DFT results

hexagonal AlTaMg<sub>2</sub>B<sub>8</sub> (P6/mmm), neutral point defect Mg<sub>Al</sub>, 48-atom cell, from the pure elements / vdW-DF-cx (remark: doubtful: it includes the strain energy of another functional's geometry) / E<sub>f</sub> 0.2 eV
tetragonal InPd<sub>2</sub>BaGe (P4/nmm), (100) surface plane, 6.7 Å film / r²SCAN / mean nearest-neighbor separation 2.724 Å / extent of the slab's atomic coordinates along the surface normal 4.688 Å / shortest interatomic distance 2.446 Å
ferroelectric LiTaO3 (R3c) / GGA-PBEsol / atomic volume 11 A^3/atom [experiment: volume 10.57 Å³/atom (293 K, diffraction)]
hexagonal WC, point defect In<sub>W</sub>, 1 in 18 / r2SCAN+D3(BJ) / density of states within about 0.4 eV of the Fermi energy 0.204 states/eV per atom